| crystal | space group | case | theory | remark | result | measured |
|---|---|---|---|---|---|---|
| AlIn2Sc2N5 | R3m | substitutional Cd on the Al site, 1 in every 4 substituted | MACE-MPA-0 (machine-learned potential) | - | energy of substitution 3.65 eV | - |
| W2Mo2S5Se3 | P3m1 | neutral S vacancy (site 4 of 5), 36-atom cell, from the pure elements | rVV10 | - | formation enthalpy 3.32 eV | - |
| trirutile magnesium antimonate | - | neutral antisite Sb on the Mg sublattice, 36-atom supercell, referenced to the pure elements | DFT-PBEsol | doubtful: it includes the strain energy of another functional's geometry | formation enthalpy 6.61 eV | - |
| Al4InBN6 | Cm | - | MACE-MPA-0 (machine-learned potential) | - | volume per atom 10.6 Å³/atom | - |
| SnTaS3Se | Pm | 2D sheet, 1-layer slab | DFT-PBE | - | theoretical band gap E_g 0.00 eV | - |
| yttrium indium oxide | R32 | neutral missing O atom (site 2 of 2), 30-site supercell | TPSS | - | theoretical widest band gap in the vicinity of the Fermi level 1.354 eV; theoretical energy of the lowest unoccupied state relative to the highest occupied state 1.354 eV | undoped YInO3 (P63cm): band gap = 3.8 eV (powder, diffuse reflectance edge) |
| SnSi5C6 | Pm | - | DFT-PBEsol | - | theoretical band gap E_g 0.82 eV | - |
| AlIn2Cu3O6 | C2/m | (100) surface, 14.1 Å thick film | DFT-PBEsol | - | electron affinity (EA) 5.55 eV | - |
| HZO | Pmmn | (100) surface, 3.6 Å thick film | HSE06@PBE | - | theoretical direct band gap 5.564 eV | - |
| BST50 | Imm2 | neutral missing Ti atom, 30-site supercell | DFT-r2SCAN | - | total spin magnetic moment of the cell 4 μ_B; largest on-site spin moment 0.441 μ_B | - |
| titanium monosilicide | - | thin (100)-oriented layer, ≈7 Å thick, Ti → Zr substitution at the outermost Ti sites | r²SCAN+rVV10 | - | average DOS within approximately ±0.2 eV of the Fermi level 0.470 states/eV per atom | - |
| brucite MgH2O2 | P-3m1 | 2D sheet, layer count 3 | PET-MAD-S 1.6+D3(BJ) (machine-learned potential) | - | energy of cleavage 0.63 J/m^2 | - |
| Al4Ga2InScO12 | Pm | - | MACE-MPA-0 (machine-learned potential) | - | formation energy per atom -2.67 eV/atom | - |
| Ga2In3P5 | Cm | - | DFT-r2SCAN | - | theoretical widest band gap in the vicinity of the Fermi level 0.989 eV; theoretical energy of the lowest unoccupied state relative to the highest occupied state 0.989 eV | - |
| NbTa2N3 | P3 | substitutional Sb on the Ta site (site 4 of 4), 25% Sb-doped | RPBE | - | average DOS within approximately ±0.4 eV of the Fermi level 0.300 states/eV per atom | - |
| MgLi6Cl8 | I4/mmm | substitutional Na on the Li site, 1 in every 12 substituted | DFT-PBEsol | - | lattice parameter a 7.255 Å; lattice parameter c 10.26 Å; average distance from the dopant site to its 6 nearest neighbors 2.668 Å; change in cell volume per atom 2.715 % | - |